Computed values

Experiment gives PtFe (P4/mmm) a volume of 13.70 Å³/atom (diffraction). Calculations on PtFe (#166) with EAM (force field) yield an atomic volume of 12.6 Å³/atom. With PET-MAD-S 1.6 (machine-learned potential), we obtain for TaNb2AsO10 (Pm) (at 16 GPa) an atomic volume of 12.3 Å³/atom. Calculations on Ta₂Co₃Sb₄ (#194) with PBE yield an atomic volume of 20.1 Å³/atom. Calculations on LaRh2As2 (P4/nmm) (+0.75% biaxial strain in the (001) plane) with PBE yield an atomic volume of 19.1 Å³/atom. Calculations on Hf₄PtZn (#12) with LDA yield an atomic volume of 18.3 Å³/atom. Calculations on ordered Sn₀.₅Si₀.₅ (#51) with PET-MAD-S 1.6 (machine-learned potential) yield an atomic volume of 27.0 Å³/atom. With PBEsol, we obtain for Sn2C3Si3 (Cm) an atomic volume of 15.2 Å³/atom. With PBE, we obtain for Hg₂AsBr (#160) an atomic volume of 34.2 Å³/atom. Calculations on zinc-blende Sn₀.₅Ge₀.₅ with MACE-MPA-0 (machine-learned potential) yield an atomic volume of 28.5 Å³/atom. With Tersoff (force field), we obtain for GeSi3 (P21/m) (at 3 GPa) an atomic volume of 20.0 Å³/atom. When unstrained LiFePO4 (Pnma) is measured, the volume is 10.41 Å³/atom (293 K, diffraction). Calculations on olivine lithium iron phosphate (-1% biaxial strain in the (001) plane) with PET-OMat-S (machine-learned potential) yield an atomic volume of 10.6 Å³/atom. With PET-MAD-S 1.6+D3(BJ) (machine-learned potential), we obtain for ordered WSe₁.₅Te₀.₅ (#44) an atomic volume of 22.0 Å³/atom. When TaN (P-6m2) is measured, the volume is 10.78 Å³/atom (diffraction). Calculations on theta-tantalum nitride (#187) with PET-OMAD-S (machine-learned potential) yield an atomic volume of 10.6 Å³/atom. Experimentally, K2NaAlF6 (Fm-3m) has a volume of 13.36 Å³/atom (diffraction). Calculations on K2NaAlF6 (Fm-3m) with PBE+D3 yield an atomic volume of 13.9 Å³/atom. Calculations on Ru₂Ir₂Cu₃Al₇ (#99) with PBE yield an atomic volume of 13.5 Å³/atom. In the lab, unstrained RuSb2 (Pnnm) shows a volume of 21.05 Å³/atom (diffraction). Calculations on marcasite-type RuSb2 (Pnnm) (+2% biaxial strain in the (001) plane) with rev-vdW-DF2 yield an atomic volume of 23.0 Å³/atom.